- BeMgS$_{4}$Zn$_{2}$ (#156): hybrid DFT (HSE06) formation energy per atom -1.11 eV/atom
- Mg$_{5}$S$_{2}$Te$_{4}$Zn (#156): PET-OMAD-S (machine-learned potential) formation energy per atom -0.90 eV/atom
- C$_{2}$Li$_{2}$MgO$_{6}$ (#166): DFT (r2SCAN) formation energy per atom -2.01 eV/atom
- As$_{3}$Ba$_{4}$O$_{14}$Sb (#12): r2SCAN+D3(BJ) (remark: doubtful: it includes the strain energy of another functional's geometry) formation energy per atom -2.07 eV/atom
- Fe7CoN2 (I4/mmm): MS0 (remark: doubtful: it includes the strain energy of another functional's geometry) formation energy per atom -0.02 eV/atom
- Al$_{2}$Y (#191): TM formation energy per atom -0.51 eV/atom [lab value: Al2Y (Fd-3m): formation enthalpy -160 kJ/mol, or -0.554 eV per atom (give or take 0.026, at 298 K, by high-temperature Calvet calorimetry)]
- InNbRu$_{2}$ (#225): DFT (r2SCAN) formation energy per atom -0.37 eV/atom
- Pt2AuCu (P4mm): hybrid DFT (HSE06) (remark: doubtful: it includes the strain energy of another functional's geometry) formation energy per atom -0.08 eV/atom
- AgAuRb$_{2}$S$_{2}$ (#187): DFT (PBEsol) formation energy per atom -0.63 eV/atom
- AlB$_{4}$P$_{4}$Sb (#44): DFT (PBEsol) formation energy per atom -0.12 eV/atom
- Al$_{5}$O$_{3}$P$_{3}$ (#25): hybrid DFT (HSE06) formation energy per atom -1.58 eV/atom
- ordered HgSe$_{0.5}$S$_{0.5}$ (#65): mBEEF formation energy per atom -0.16 eV/atom